trigonal ordered Ga₀.₅Al₁.₅NP (P3m1), +1.5% equibiaxial strain in (0001) | vdW-DF2 (remark: without LO-TO splitting) | ω_max(Γ) 653 1/cm
trigonal AgTlGeF₆ (P312), -3% equibiaxial strain in (0001) | DFT (r2SCAN) (remark: without LO-TO splitting) | ω_max(Γ) 603 1/cm
trigonal VPtS₃Te (P3m1), lattice fixed to that of SnPtS₃Te | rVV10 (remark: without LO-TO splitting) | ω_max(Γ) 301 1/cm
NaTl2NbSe4 (I-42m) | PET-MAD-S 1.6 (machine-learned potential) (remark: without LO-TO splitting) | ω_max(Γ) 306 1/cm
tetragonal Cs₂CaCdSb₂ (P-4m2) | N12 (remark: without LO-TO splitting) | ω_max(Γ) 191 1/cm
SrMgPdGe2 (I-4m2) | DFT (r2SCAN) (remark: without LO-TO splitting) | ω_max(Γ) 282 1/cm
stannite-type copper zinc germanium selenide, uniaxial ε_[100] = -3.6%, ε_⊥ = 0 | DFT (r2SCAN) (remark: without LO-TO splitting) | ω_max(Γ) 278 1/cm
TaNbC2 (P-6m2) | DFT (r2SCAN) (remark: without LO-TO splitting) | ω_max(Γ) 681 1/cm
tetragonal magnesium sulfate (I-4), uniaxial strain ε = -1% along [001] | DFT (PBEsol) (remark: without LO-TO splitting) | ω_max(Γ) 1112 1/cm [lab value: unstrained MgSO4 (Pnma): highest zone-centre phonon = 1256 cm⁻¹ (powder, Raman spectroscopy)]
monoclinic Sr₂CaSnTe₄ (P2/m) | PET-OMat-S (machine-learned potential) (remark: without LO-TO splitting) | ω_max(Γ) 170 1/cm
tetragonal CuTlGeS₄ (I-4) | PET-OMat-S (machine-learned potential) (remark: without LO-TO splitting) | ω_max(Γ) 362 1/cm
monoclinic FrRb₂I₂Br (Cm) | DFT (r2SCAN) (remark: without LO-TO splitting) | ω_max(Γ) 95 1/cm
tetragonal AgInGa₄S₄Se₄ (P-42m), +2.25% shear deformation between [110] and [001] | hybrid DFT (HSE06) (remark: without LO-TO splitting) | ω_max(Γ) 356 1/cm
BaAgAuF6 (C2) | DFT (PBEsol) (remark: without LO-TO splitting) | ω_max(Γ) 589 1/cm
tetragonal LiAg₃I₄ (I-42m), +3% equibiaxial strain in (001), other strain components zero | DFT (r2SCAN) (remark: without LO-TO splitting) | ω_max(Γ) 226 1/cm
tetragonal ordered KAl₀.₅In₀.₅Te₂ (I-42m) | DFT (LDA) (remark: without LO-TO splitting) | ω_max(Γ) 300 1/cm